First-principles data

r2SCAN+D3(BJ) run on Al₃B₅N₈ [#187], 6 GPa finished: mean atomic volume = 9.9 Å³ per atom
PET-OMAD-S+D3(BJ) (machine-learned potential) run on C22F14 [C2/m] finished: mean atomic volume = 12.8 Å³ per atom [observed: volume = 12.50 Å³/atom (diffraction)]